{"compound": "monoclinic Zr2SiN4", "space_group": "Pm", "method": "DFT (LDA)", "mean distance from the Zr site to its 4 nearest neighbours [Å]": 2.033}
{"compound": "AlGaAsP", "space_group": "Pmm2", "system": "+2.4% biaxial strain in the (010) plane", "method": "PBE+D3(BJ)", "electron effective mass [electron masses]": 0.19}
{"compound": "gallium telluride", "system": "freestanding sheet", "method": "DFT-PBEsol", "ionization energy [eV]": 5.34}
{"compound": "monoclinic SnGe3Si2N8", "space_group": "Pm", "system": "biaxially strained by +1.2% in the (001) plane", "method": "DFT-r2SCAN", "energy relative to the unstrained cell [meV/atom]": 3.017, "mean in-plane stress, positive in tension [GPa]": 3.402}
{"compound": "monoclinic PtCoHf2Si4", "space_group": "Pm", "system": "biaxially strained by +4.5% in the (001) plane", "method": "DFT (LDA)", "density of states within about 0.2 eV of the Fermi level [states/eV per atom]": 0.467, "energy relative to the unstrained cell [meV/atom]": 34.02, "mean in-plane stress, positive in tension [GPa]": 7.074}
{"compound": "trigonal ordered Mg0.25Zn0.75O", "space_group": "P3m1", "system": "+0.8% uniaxial strain parallel to [1-100]", "method": "DFT (LDA)", "hole mass (harmonic mean over directions) [m_e]": 0.656, "energy relative to the unstrained cell [meV/atom]": 0.265, "uniaxial stress, positive in tension [GPa]": 1.016}
{"compound": "cubic AlRuLa2O6", "space_group": "Fm-3m", "method": "SevenNet-0 (machine-learned potential)", "shear modulus (Hill average) [GPa]": 46.50, "Young's modulus (Hill average) [GPa]": 129.3, "elastic constant C11 [GPa]": 267.1, "elastic constant C12 [GPa]": 162.0, "elastic constant C44 [GPa]": 42.84}
{"compound": "tetragonal Ca2Rb3Cl7", "space_group": "I4/mmm", "system": "biaxially strained by +1% in the (110) plane", "method": "DFT-PBEsol", "strain normal to the (110) plane [%]": -0.872}
{"compound": "trigonal YAuS2", "space_group": "P3m1", "method": "PBE+D3(BJ)", "density [g/cm³]": 6.169, "mean distance to the nearest neighbour [Å]": 2.580, "lattice constant a [Å]": 4.395, "lattice constant c [Å]": 5.631, "mean distance from the Y site to its 4 nearest neighbours [Å]": 2.618}
{"compound": "rhombohedral AlInAsSb", "space_group": "R3m", "system": "+2.25% [0001]/[11-20] shear strain", "method": "DFT-PBEsol", "remark": "doubtful", "density of states within about 0.2 eV of the Fermi level [states/eV per atom]": 0.041}
{"compound": "Y2Al3BN6", "space_group": "P3m1", "method": "GLLB-SC", "theoretical smallest direct gap [eV]": 3.405}
{"compound": "monoclinic ordered Hf0.5Zr0.5O2", "space_group": "P2_1/c", "system": "biaxially strained by -1.5% in the (001) plane", "method": "DFT-PBEsol", "volume [Å³ per atom]": 12.4}
{"compound": "hexagonal Pd3Co5", "space_group": "P-6m2", "system": "-0.5% uniaxial strain parallel to [0001]", "method": "MACE-MPA-0 (machine-learned potential)", "volume [Å³ per atom]": 12.8}
{"compound": "trigonal Au3CsSe2", "space_group": "P-3m1", "system": "in the CsAu3S2 lattice", "method": "DFT-PBE", "remark": "doubtful", "electron effective mass [electron masses]": 0.39}
{"compound": "monoclinic ordered ReS1.25Se0.75", "space_group": "Cm", "method": "PBE+D3(BJ)", "volume [Å³ per atom]": 18.1}
{"compound": "hexagonal NbFeAs2Cl2", "space_group": "P-6m2", "system": "spins antiparallel between neighbouring (10-10) planes", "method": "DFT-r2SCAN", "remark": "doubtful: it includes the strain energy of another functional's geometry", "energy relative to the ferromagnetic start [meV per Fe atom]": -200.1}
{"compound": "HfZrSe4", "space_group": "Cmmm", "method": "DFT-PBEsol", "density [g/cm³]": 6.337, "mean distance to the nearest neighbour [Å]": 2.613, "lattice constant a [Å]": 9.027, "lattice constant b [Å]": 9.035, "lattice constant c [Å]": 3.763, "mean distance from the Zr site to its 6 nearest neighbours [Å]": 2.655}
{"compound": "cubic perovskite potassium nickel trifluoride", "system": "biaxially strained by -3% in the (001) plane", "method": "DFT-PBE", "magnetic moment [μB per atom]": 0.00}
{"compound": "rhombohedral CoRuSi4", "space_group": "R-3m", "system": "at 20 GPa", "method": "MACE-MPA-0 (machine-learned potential)", "volume [Å³ per atom]": 12.7}
{"compound": "InGaN2", "space_group": "Cm", "system": "+0.5% uniaxial strain along [001]", "method": "GFN1-xTB (tight binding)", "energy relative to the unstrained cell [meV/atom]": 0.100, "uniaxial stress, positive in tension [GPa]": 0.438}
{"compound": "BaK2S2", "space_group": "P-3m1", "method": "r2SCAN+rVV10", "theoretical smallest direct gap [eV]": 3.274}
{"compound": "monoclinic ordered CdS0.375Se0.625", "space_group": "C2/m", "method": "DFT-r2SCAN", "density [g/cm³]": 6.538, "mean distance to the nearest neighbour [Å]": 2.777, "lattice constant a [Å]": 13.74, "lattice constant b [Å]": 7.936, "lattice constant c [Å]": 6.869, "β of the conventional cell [°]": 109.5}
{"compound": "orthorhombic Ga5Pb3", "space_group": "C222", "system": "in the Pb3Sn5 lattice", "method": "MS2", "remark": "doubtful: a control may not isolate what it is meant to, or may not be quite as described", "density of states within about 0.2 eV of the Fermi level [states/eV per atom]": 0.537}
{"compound": "pyrochlore calcium pyrotantalate", "method": "DFT-PBE", "formation energy [eV per atom]": -3.06}
{"compound": "tetragonal Co6TaTi", "space_group": "P4/mmm", "system": "+3% uniaxial strain parallel to [100]", "method": "DFT-PBEsol", "theoretical band gap [eV]": 0.00}
{"compound": "hexagonal AlGaIn2Se6", "space_group": "P-6m2", "method": "DFT-PBEsol", "remark": "without LO-TO splitting", "highest zone-center phonon [cm⁻¹]": 353}
{"compound": "α-alane (aluminum hydride)", "system": "biaxially strained by -2.4% in the (0001) plane", "method": "DFT-r2SCAN", "volume [Å³ per atom]": 7.9, "measured": "unstrained AlH3 (Pnnm): volume 9.52 Å³/atom (293 K, diffraction)"}
{"compound": "monoclinic Mo5W", "space_group": "P2/m", "method": "BLYP", "volume [Å³ per atom]": 16.4}
{"compound": "tetragonal SnZnO2", "space_group": "P4mm", "system": "at 2 GPa", "method": "r2SCAN+rVV10", "electron effective mass [electron masses]": 0.46}
{"compound": "monoclinic In2ZnSe2Te2", "space_group": "C2", "method": "SevenNet-l3i5 (machine-learned potential)", "shear modulus (Hill average) [GPa]": 14.02, "Young's modulus (Hill average) [GPa]": 35.57, "Poisson's ratio (Hill average)": 0.269, "longitudinal speed of sound in a polycrystal [km/s]": 2.904, "transverse speed of sound in a polycrystal [km/s]": 1.633, "elastic Debye temperature [K]": 170.5}
{"compound": "trigonal Pt3Se4Te2", "space_group": "P-3m1", "system": "(0001)-plane biaxial strain: +1.5%, cell clamped out of plane", "method": "PBE+D3(BJ)", "mean distance to the nearest neighbour [Å]": 2.600, "shortest distance from Pt to its first shell of neighbours [Å]": 2.569, "longest distance from Pt to its first shell of neighbours [Å]": 2.651}
{"compound": "Ga2AlAs3", "space_group": "I-4m2", "system": "+3% biaxial strain in the (001) plane", "method": "DFT-r2SCAN", "energy relative to the unstrained cell [meV/atom]": 14.79, "mean in-plane stress, positive in tension [GPa]": 3.331}